SevenNet-l3i5 (machine-learned potential) run on Sn2GeC (space group P-4m2) finished: cell volume per atom = 22.3 A^3/atom
LDA run on α-titanium trichloride (space group R-3), atomically thin sheet, 2 layers finished: DOS within ~0.2 eV of EF = 0.678 states/eV per atom, spin polarization near the Fermi level = 98.49 %, maximum spin magnetic moment on a single atom = 0.735 μ_B
HSE06 run on (0 1 0)-oriented Hg2ZnTe3 surface (space group Imm2), 13.3 Å film finished: valence band maximum below the vacuum level = 5.40 eV
PBE run on Fe4Co6MnNi5 (space group Fmmm) finished: crystal density = 8.566 g/cm^3, average nearest-neighbor distance = 2.471 angstrom, cell parameter a = 6.856 angstrom, b-axis lattice constant = 7.178 angstrom, c-axis lattice parameter = 14.58 angstrom, mean Ni–neighbor distance (12 nearest neighbors) = 2.508 angstrom
PBEsol run on TlGaTeSe (space group Ima2) finished: formation energy = -0.42 eV/atom
PBE run on Ge3Si3P4As2, S_As center (next to 2 Ge and 1 Si) in a sheet, 1 in 6 (remark: doubtful) finished: WF = 3.97 eV
PBE run on MoP (space group P-6m2) finished: cell volume per atom = 14.6 A^3/atom; vs lab value: volume = 14.35 Å³/atom (diffraction)
PBEsol run on beta-CrPO4 (space group Cmcm) (remark: not the ground state) finished: maximum spin magnetic moment on a single atom = 2.795 μ_B; vs lab value: ordered moment = 2.5 μB (β, CrVO4 type, for Cr, neutron diffraction)
PBE+D3(BJ) run on CdZnTe2 (space group P3m1), (11-20) surface, 6.8 Å film finished: CBM depth below vacuum = 3.24 eV
MACE-MPA-0 (machine-learned potential) run on ZrSnGeSiO8 (space group I-4) finished: VRH shear modulus G = 53.44 GPa, Hill-averaged Young's modulus = 146.6 GPa, C11 = 323.3 GPa, C12 = 215.0 GPa, C13 = 123.5 GPa, C33 = 222.1 GPa
LDA run on (1 0 0)-oriented BaMnGe surface (space group P4/nmm), 9.9 Å film (remark: doubtful: this method may have relaxed the cell to another structure than the given one) finished: magnetic moment per atom = 0.32 Bohr magnetons per atom
HSE03 run on Sb2Se2Te, atomically thin sheet finished: calculated largest energy gap near the Fermi level = 1.116 eV, calculated ε(lowest unoccupied) − ε(highest occupied) = 1.116 eV
PBEsol run on Ca2Cl3F (space group Pn-3m) finished: direction-averaged optical dielectric constant = 3.022, n_avg (long-wavelength limit, mean over directions) = 1.738, Δn (ne − no) = 0.000
SevenNet-l3i5+D3(BJ) (machine-learned potential) run on monoclinic InSe (space group C2/m), sheet, 1 layer finished: energy of cleavage = 0.43 J m-2
PBEsol run on CdHgZnSe3 (space group Imm2), Bi_Hg center, 1 in 5 finished: cell parameter a = 4.184 angstrom, b-axis lattice constant = 4.205 angstrom, c-axis lattice parameter = 18.40 angstrom, average nearest-neighbor distance at the 4-coordinate dopant site = 2.840 angstrom, atomic volume change ΔΩ/Ω0 = 2.222 %
PET-MAD-S 1.6 (machine-learned potential) run on Tl3NS3 (space group R3m) finished: C44 = 3.54 GPa, maximum phonon frequency at Γ (simulation cell) = 662.7 1/cm, ν (Hill average) = 0.345, vL (polycrystal) = 2.080 km s⁻¹, isotropic aggregate VS = 1.013 km s⁻¹, Debye temperature (elastic) = 116.7 K
HSEsol run on cadmium indate (space group I41/amd), P_O center, 1 in 16 (remark: doubtful) finished: net spin magnetisation per cell = 1.004 μ_B, maximum spin magnetic moment on a single atom = 0.323 μ_B
PW91 run on (1 1 0)-oriented MnCoNi2B2 surface (space group Fmm2), 7.2 Å film (remark: doubtful: it includes the strain energy of another functional's geometry) finished: surface energy γ = 2.46 J m-2
LDA run on galena (lead sulfide), H_i^× center, 32-atom cell, Pb-rich (remark: doubtful: it includes the strain energy of another functional's geometry) finished: formation energy E_f = 0.84 eV
PBE run on (1 1 0)-oriented B2 LiPd surface, 10.4 Å film finished: calculated energy gap = 0.00 eV
PBE run on HfSe2, Ti substituting for Hf in a sheet, 1 in 12 finished: valence band maximum below the vacuum level = 5.38 eV
WC run on tungsten ditelluride, atomically thin sheet, under -0.75% of biaxial strain in its plane finished: CBM depth below vacuum = 3.44 eV
PBE+D3(BJ) run on Janus SnSSe, atomically thin sheet, 5 layers (remark: doubtful) finished: CBM depth below vacuum = 5.02 eV
PBEsol run on Y6TaNbO14 (space group C2/m) (remark: doubtful: the cell and its end members may not have kept one structure) finished: energy of mixing ΔE_mix (reference states: Y3TaO7 and Y3NbO7, both in space group Cmcm) = 0.015 meV/atom